Calculated properties

crystal & symmetry & case & method & remark & result & measured \\
\hline
Al2InGaO6 & R3 & +1% biaxial strain in the (0001) plane & GGA-PBE & doubtful & orientationally averaged effective hole mass (harmonic average) 1.727 m_e & - \\
antiperovskite Cr3GaN & Pm-3m & -3.6% biaxial strain in the (001) plane & GGA-PBE & - & volumetric mass density 7.526 g/cm³; mean nearest-neighbour (NN) spacing 2.016 angstrom; shortest bond length from Ga to its first coordination sphere 2.605 angstrom; maximum first-shell Ga–neighbour separation r$_{max}$ 2.681 angstrom; strain perpendicular to the (001) plane 1.961 % & - \\
Pd2Ni2SiGe3 & Pm & +3% biaxial strain in the (001) plane & GGA-PBEsol & - & density of states within about 0.2 eV of the Fermi energy 0.300 states/eV per atom; E$_{strained}$ − E$_{unstrained}$ 13.90 meV per atom; average in-plane normal stress (+ tensile, − compressive) 5.122 GPa & - \\
WMoS$_2$Se$_2$ & Cm & +3.6% [001] uniaxial strain & rVV10 & - & orientationally averaged effective hole mass (harmonic average) 0.680 m_e & - \\
LuGaSn & Imma & - & PBE+D3(BJ) & - & density of states within about 0.2 eV of the Fermi energy 0.489 states/eV per atom & - \\
Ge5C3 & P-43m & -2% uniaxial strain along [001] & PET-OMat-S (machine-learned potential) & - & volume per atom 15 A^3/atom & - \\
fluorite-type cobalt disilicide & Fm-3m & -0.5% [111] uniaxial strain & GGA-PBEsol & without LO-TO splitting & highest optical phonon frequency at Γ 349 cm-1 & - \\
BiGaPAs & P3m1 & using the InGaPAs cell parameters & GGA-PBEsol & doubtful & density of states within about 0.2 eV of the Fermi energy 0.316 states/eV per atom; mean magnitude of the group velocity on the Fermi surface 5.347 10⁵ m/s & - \\
CdMn$_2$SnO$_6$ & P-3m1 & - & PET-OMat-S (machine-learned potential) & without LO-TO splitting & highest optical phonon frequency at Γ 729 cm-1 & - \\
BN & P-6m2 & +4.5% biaxial strain in the (0001) plane & vdW-DF & doubtful & orientationally averaged effective hole mass (harmonic average) 1.068 m_e & - \\
MnFeCo$_6$ & P4/mmm & -1.6% [110] uniaxial strain & LDA & - & volume per atom 10 A^3/atom & - \\
LuLaIr$_6$B$_4$ & P6/mmm & +3% [0001] uniaxial strain & PET-OMat-S (machine-learned potential) & - & volume per atom 14 A^3/atom & - \\
Zn$_4$S$_2$SeTe & P3m1 & ordered, space group P3m1, 30% unlike pairs & r²SCAN & doubtful: it includes the strain energy of another functional's geometry & energy per atom referenced to the P3m1-ordered phase with 20% unlike pairs 0.138 meV per atom & - \\
TiSSe & - & 2D form, using the SnSSe cell parameters & HSEsol & - & calculated smallest valence-to-conduction band gap at the same k-point 1.064 eV & - \\
wurtzite indium monophosphide & P6$_3$mc & - & SevenNet-l3i5 (machine-learned potential) & - & E$_{form}$ -0.2 eV per atom & InP (F-43m): formation enthalpy = -75 kJ/mol (298 K, thermochemical tables) \\
MgBe$_3$O$_4$ & P3m1 & - & r²SCAN & - & Hill shear modulus 84.70 GPa; Young's modulus E in the Hill approximation 220.3 GPa; elastic stiffness c11 320.6 GPa; elastic stiffness c12 109.8 GPa; elastic stiffness c13 94.48 GPa & - \\
InVTe$_4$ & P2/m & (001)-plane biaxial strain: +2.25% & LDA & - & density of states within about 0.2 eV of the Fermi energy 0.780 states/eV per atom; spin polarization near the Fermi level 4.80 %; maximum site-projected spin moment 0.350 μ_B & - \\
Ti2SSe3 & P-3m1 & P-3m1 order with 25% unlike pairs & PBE+D3(BJ) & - & volumetric mass density 5.083 g/cm³; mean nearest-neighbour (NN) spacing 2.496 angstrom; unit-cell parameter a 3.446 angstrom; lattice constant c 23.16 angstrom & - \\
SiO2 & P6222 & +3% biaxial strain in the (0001) plane & HSE06@PBE & - & calculated VBM–CBM gap 7.3 eV & unstrained SiO2 (phase not stated): band gap = 9.0 eV (300 K) \\
Ta$_2$AlN$_3$ & P-6 & - & GGA-PBEsol & - & volumetric mass density 11.11 g/cm³; mean nearest-neighbour (NN) spacing 2.061 angstrom; unit-cell parameter a 5.128 angstrom; lattice constant c 2.828 angstrom; average distance from the Al site to its 6 nearest neighbors 2.097 angstrom & - \\
SnCrO$_5$ & Pm & - & RPBE & doubtful: it includes the strain energy of another functional's geometry & E$_{form}$ -1.2 eV per atom & - \\
Si$_2$As$_2$O & Cmc2$_1$ & - & GGA-PBEsol & - & orientationally averaged effective hole mass (harmonic average) 0.594 m_e & - \\
fluorite-type magnesium difluoride & - & - & r²SCAN & - & volume per atom 10 A^3/atom & MgF2 (P42/mnm): volume = 10.87 Å³/atom (diffraction) \\
CdZn$_3$S$_4$ & P3m1 & +2.4% uniaxial deformation along [0001], cell otherwise fixed & GGA-PBE & - & calculated smallest valence-to-conduction band gap at the same k-point 1.366 eV & Cd0.25Zn0.75S (alloy, P63mc): band gap = 3.2 eV (film, optical absorption) \\
RuHfPb2O6 & P4/mmm, No. 123 & pressure: 9 GPa & GGA-PBE & - & relative change in volume ΔV/V$_0$ -4.971 % & - \\
NbWSe4 & P-6m2 & +3.6% biaxial strain in the (0001) plane & r²SCAN & - & density of states within about 0.2 eV of the Fermi energy 0.478 states/eV per atom & - \\
GaAlN2 & Cm & -0.5% uniaxial strain along [010] & GGA-PBEsol & - & calculated smallest valence-to-conduction band gap at the same k-point 2.878 eV & - \\
MgHgZnO$_3$ & P3m1 & - & SevenNet-l3i5 (machine-learned potential) & - & lowest optical phonon frequency at Γ (imaginary shown as negative) 36.62 cm-1 & - \\
Pb$_2$BiVO$_6$ & P4/mmm & under 12 GPa & r²SCAN & not the ground state; doubtful & density of states at the Fermi energy 0.220 states/eV per atom & - \\
carborundum (SiC) & P6$_3$/mmc & under 10 GPa & r²SCAN & - & volume per atom 8 A^3/atom & SiC (24-layer polytype, R3m) at ambient pressure: volume = 10.37 Å³/atom (diffraction) \\
Li3Cr3FeO8 & P-1 & - & PBE+U & - & volume per atom 10 A^3/atom & - \\
YScTa2O8 & P2 & +1.5% biaxial strain in the (010) plane, other dimensions held & LDA & - & calculated smallest valence-to-conduction band gap at the same k-point 3.975 eV & - \\